Calculated properties

[BLYP] SrAu₂SnSe₃S (P1) (remark: doubtful: it includes the strain energy of another functional's geometry): mixing enthalpy with respect to I222 SrAu₂SnSe₄ and I222 SrAu₂SnS₄ = -4.480 meV/atom
[DFT (r2SCAN)] BaSr₂Ca₃ (P4/mmm), Mg substituting for Sr, on 1 of 8 sublattice sites: substitutional energy = 0.1 eV
[HISS] EuAgSeF (P4/nmm), (100) surface, 10.2 Å film (remark: doubtful): calculated bandgap = 1.4 eV [expt.: bulk EuAgSeF (P4/nmm): band gap 2.11 eV (powder, diffuse reflectance spectroscopy)]
[DFT-PBEsol] KFeSe2 (C2/c), Ti substituting for Fe, 1 in 8 (remark: doubtful: the moment doesn't fit the electron count, so bands are partly filled on this k-mesh): net spin magnetic moment per cell = 3.831 μ_B, largest single-site spin moment (m_max) = 2.827 μ_B